crystal, symmetry, case, functional, remark, result, measured
B13N2, "R-3m, no. 166", at 16 GPa, r²SCAN, -, dilatation ΔV/V -5.618 %, -
FeBi2SnO6, "Cm, no. 8", -, r²SCAN, not the ground state, net magnetization 0.4 Bohr magnetons per atom, -
anatase hafnium dioxide, -, -, GGA-PBE, doubtful: it includes the strain energy of another functional's geometry, formation enthalpy -3.6 eV per atom, HfO2 (phase not stated): formation enthalpy -1140 kJ/mol (293 K)
In4NPAs2, "R3m, no. 160", -, LDA, doubtful: it includes the strain energy of another functional's geometry, formation enthalpy -0.1 eV per atom, -
Sn2SiGeO8, Pmmm, +1% uniaxial strain along [100], r²SCAN, -, cell length a 3.032 Å; unit cell dimension b 6.377 Å; c-axis length 6.498 Å; density ρ 6.162 g/cc; mean nearest-neighbour distance 1.904 Å; shortest Sn–X distance (X in the first shell) 1.965 Å, -
BiBPAs, R3m, -, PET-OMAD-S (machine-learned potential), without LO-TO splitting, top zone-centre optical mode 621 cm^-1, -
La2MgPb, "P6_3/mmc, no. 194", -, GGA-PBEsol, -, density of states within about 0.2 eV of the Fermi energy 0.784 states/eV per atom, -
YNbO4 (yttrium orthoniobate), "P2_1/c, no. 14", -0.5% biaxial strain in the (100) plane, GGA-PBEsol, -, harmonic average of the effective mass of holes over crystal directions 3.836 m_0; E_strained − E_unstrained 0.755 meV atom⁻¹; mean in-plane stress σ_∥ (positive = tensile) -1.563 GPa, -
baddeleyite-type TaNO, -, -, r²SCAN, without LO-TO splitting, top zone-centre optical mode 845 cm^-1, "highest zone-centre phonon 835 cm⁻¹ (powder, Raman at ambient conditions)"
Ge3Ga2Te6, "R3m, no. 160", -2% biaxial strain in the (0001) plane, rev-vdW-DF2, -, average volume per atom 27 Å³ per atom, -
PtCu5, "P2/m, no. 10", -, MACE-MPA-0 (machine-learned potential), -, K_0 149 GPa, -
Ru4Co, "P-3m1, no. 164", -, LDA (VWN), -, net magnetization 0.3 Bohr magnetons per atom, -